First-principles data

Compound & Symmetry & System & Functional & Calculated minimum vertical band gap [eV] & measured \\
\hline
Mg$_2$STe & P4/mmm, #123 & at 4 GPa & HSE06@PBE & 2.128 & - \\
Au$_2$Se$_4$Sr & I4$_1$/a, #88 & - & HSE06@PBE & 0.951 & - \\
O$_8$Si$_3$Sn & Cmmm, #65 & - & SCAN & 4.285 & - \\
2H-CuGaO2 & P63/mmc & -0.5% biaxial strain in the (0001) plane & HSE06+D3(BJ) & 3.554 & unstrained CuGaO2 (Pna21): band gap = 1.47 eV (powder, diffuse reflectance absorption edge) \\